Calculated properties

## triclinic Zn6S2TeSe3 [P1, #1]
evGW0@r2SCAN results
calculated band gap: 2.82 eV

## tetragonal intermetallic RuSn2 [I4/mcm, #140], -1% isotropic strain within the (110) plane
PBEsol results
volume: 19.0 Å³ per atom
measured: unstrained RuSn2 (I4/mcm): volume 19.37 Å³/atom (diffraction)

## Y2ZnGeO6 [R3]
SevenNet-0 (machine-learned potential) results
shear modulus (Hill average): 52.03 GPa
Young's modulus (Hill average): 135.6 GPa
elastic constant C11: 254.7 GPa
elastic constant C12: 137.4 GPa
elastic constant C13: 67.27 GPa
elastic constant C33: 110.8 GPa

## orthorhombic iridium tungsten oxide Ir3WO8 [Immm, #71]
r2SCAN results
remark: doubtful: the cell and its end members may not have kept one structure
energy of mixing from IrO2 and WO2 in the P42/mnm structure: -41.50 meV/atom

## monoclinic strontium zinc silicide Sr2ZnSi3 [Cm, #8]
vdW-DF-cx results
density of states within about 0.2 eV of the Fermi level: 0.249 states/eV per atom

## Zr3Ti3Ge2Si [P-62m]
HSE06 results
energy of formation: -0.89 eV per atom

## Hf2ZrTiN4 [Cmmm]
r2SCAN results
lattice constant a: 6.316 Å
lattice constant b: 8.943 Å
lattice constant c: 3.166 Å
density: 10.25 g/cm³
mean distance to the nearest neighbour: 2.212 Å

## monoclinic intermetallic Sc2VPd3 [P2/m, #10]
PBEsol results
calculated band gap: 0.00 eV